Simulation summary

Within r²SCAN, the (0001) face of C1 O1 Zr6 (R32) is found to have an adsorption energy of H by r2SCAN of -1.31 eV. Within r2SCAN, with the LDA for the positron, N2 Sr1 Ti1 (P4/nmm) (vacancy: N1) is found to have a positron lifetime in the perfect crystal of 165 ps and a share of the positron within 2 Å of the missing N1 of 5 %. Cd1 P1 Sb1 (C2) was studied in derived from HSE06, and from the study of doping limits (r2SCAN+rVV10, against HSE06's band edges), where its span between the two doping limits equals 1.12 eV. Within HSE, Ag2HgGeTe4 (I-4) is found to have a complexity factor of the holes in HSE06 of 1.2, a hole mass in HSE06, in the lightest direction of 0.43 mₑ, a hole mass in HSE06, in the heaviest direction of 0.50 mₑ, a least vertical distance from the holes' band to the next, near its edge, in HSE06 of 0.02 eV, an assured complexity factor of the holes in HSE06 of 1.2 and an assured density-of-states mass of the holes in HSE06 of 0.53 mₑ. Within HSE, C2 Mg1 O6 Tl2 (R3̄) is found to have a calculated band gap of 3.59 eV. B3 V2 (Cmcm) was studied in r²SCAN, where its bulk modulus equals 294 GPa. In experiments on Sr3Al2O6 (Pa-3), the band gap is 6.3 eV. Within HSE, Sr3Al2O6 (P21/c) is found to have a calculated least direct gap of 5.65 eV. Ca1 F6 Sn2 (P1̄) was studied in a hybrid's calculation of manganese's light (HSE06 ΔSCF on r2SCAN+U's structure, scaled to measurement), where its energy of Mn²⁺'s emission equals 2.363 eV. As2 Ba1 Ca2 O8 (C2/c) was studied in r2SCAN+rVV10, where its density equals 4.69 g/cm³, its energy above competing phases equals 31 meV/atom and its cohesive energy equals 5.27 eV/atom. Within HSE, Ga2Sn2O7 (C2/c) is found to have a volume of 13.6 Å³ per atom. Within HSE, Y7ScO12 (C2/c) is found to have a calculated band gap of 5.57 eV. In experiments on W2B (I4/mcm), the volume is 12.26 Å³/atom (diffraction). Within r²SCAN, W2B (I4/mcm) is found to have a volume of 12.3 Å³ per atom. Within r²SCAN, Ga2 Rh2 Sr1 (Fddd) is found to have a surface energy of the lowest termination of the easiest face of 0.72 J/m² and a work function of the lowest termination of the easiest face of 2.05 eV. ZrCoZn (Cmcm) was studied in r²SCAN (remark: the magnetic order is undecided), where its largest atomic moment equals 0.47 μB, its magnetisation equals 0.00 T, its size of the spin polarisation at Fermi level equals 0.00 % and its lead of parallel spins over the best other order equals -1 meV per magnetic atom. Within DFT-LDA, Pd5 Sr4 Zn3 (P6̄m2) (compare: mixture) is found to have a volume in LDA of 22.12 Å³ per atom and a formation energy in LDA of -0.518 eV per atom. Within r2SCAN+rVV10, Li1 Nd1 S2 (I4₁/amd) is found to have a shear modulus of 33 GPa and a Young's modulus of 83 GPa.